Simulation summary

| formula | symmetry | system | measured | theory | remark | result |
|---|---|---|---|---|---|---|
| half-Heusler TiPtGe | F-43m | - | - | PBEsol | doubtful | εs 24 |
| TiNbCo4 | F-43m | neutral vacancy on the Ti sublattice (V_Ti), supercell size: 24 atoms | - | PBE | - | average DOS within approximately ±0.4 eV of the Fermi level 1.485 states/eV per atom; spin polarization near the Fermi level -7.92 %; largest local spin magnetic moment μ_spin 0.469 μ_B |
| Hg2MgSTe2 (100) surface | Imm2 | d_slab = 8.9 Å | - | r2SCAN | - | theoretical VBM–CBM gap 0.9 eV |
| Ba2CoO4 | Pnma | - | Ba2CoO4 (P21/c): ordered moment 2.69 μB (for Co, at 5 K, by neutron diffraction, on a single crystal) | r2SCAN | not the ground state | largest local spin magnetic moment μ_spin 2.897 μ_B |
| TiGePTe2 | R3m | - | - | rev-vdW-DF2 | doubtful: it includes the strain energy of another functional's geometry | E_f -0.3 eV atom⁻¹ |
| TaVO5 (010) surface | P2_1/m | d_slab = 5.6 Å | - | HSE06 | - | theoretical direct gap Eg,dir 3.665 eV |
| TaW7N8 | Pm | neutral vacancy on the N sublattice (V_N) (site 8 of 8), pure-element reservoirs, 32-atom supercell | - | AM05 | doubtful: it includes the strain energy of another functional's geometry | formation enthalpy 1.1 eV |
| SiGe3 | P-4m2 | - | - | PBEsol0 | doubtful: it includes the strain energy of another functional's geometry | ΔE_mix vs. Fd-3m Si and Fd-3m Ge 11.41 meV/atom |
| Sr2Ca2SiGe | Pmn2_1 | - | - | PBEsol | - | directionally averaged hole effective mass (harmonic mean) 0.464 m_0 |
| NaLiTaNbO6 | R3 | - | - | MACE-MPA-0 (machine-learned potential) | - | Hill shear modulus 56.51 GPa; Hill Young's modulus EH 142.3 GPa; C11 182.3 GPa; C12 49.30 GPa; C13 56.79 GPa; C33 195.1 GPa |
| C15 HfZn2 | - | In on the Zn site (In_Zn), 1 out of 16 | - | MACE-MPA-0 (machine-learned potential) | - | substitutional energy 0.4 eV |
| HfTiC (11-20) surface | R3m | d_slab = 7.9 Å | - | PBEsol | - | surface energy σ 3.0 J m-2 |
| SnSi5 (010) surface | Imm2 | 17.8-Å-thick slab passivated with hydrogen | - | PBE | - | ionisation energy 4.3 eV |
| beta-tin nitride | - | O on the N site (O_N) (site 1 of 2), 1 out of 16 | - | PBEsol | - | lattice parameter a 8.839 Å; lattice constant c 3.458 Å; mean dopant-site bond length (CN = 3) 2.089 Å; change in average atomic volume 0.878 % |
| CsGaTe2 | C2/c | - | - | PBE | - | volume 44 A^3/atom |
| gupeiite (triiron silicide) | - | Ge on the Si site (Ge_Si), 1 out of 8 | - | PET-OMat-S (machine-learned potential) | - | substitutional energy 0.9 eV |
| B20 AuBe | - | - | - | PET-OMAD-S (machine-learned potential) | - | E_f -0.2 eV atom⁻¹ |
| RuRhCoAl3 | Amm2 | (010) surface, 6.2 Å film | - | MACE-MPA-0 (machine-learned potential) | - | surface energy σ 2.2 J m-2 |
| TiSb2 | I4/mcm | (101) surface, 10.8 Å film | - | PET-OMAD-S (machine-learned potential) | - | surface energy σ 1.0 J m-2 |
| TiZrCN | R3m | B on the N site (B_N) (next to 6 Ti), with 25% boron | - | PBEsol | - | average DOS within approximately ±0.4 eV of the Fermi level 0.286 states/eV per atom |
| ilmenite-type lithium tantalate (0001) surface | R-3 | d_slab = 9.7 Å | - | PBE | - | surface energy σ 0.2 J m-2 |
| InAlSb2 (11-20) surface | P3m1 | d_slab = 6.7 Å | - | r2SCAN | - | electron affinity (EA) 4.4 eV |
| copper germanide | P-6m2 | neutral Cu-on-Ge antisite defect (Cu_Ge), supercell of 36 atoms, under copper-rich conditions | - | PBEsol | doubtful | formation enthalpy -0.3 eV |
| hexagonal delafossite ScCuO2 (11-20) surface | - | d_slab = 8.0 Å | - | optB86b-vdW | - | ionisation energy 4.4 eV |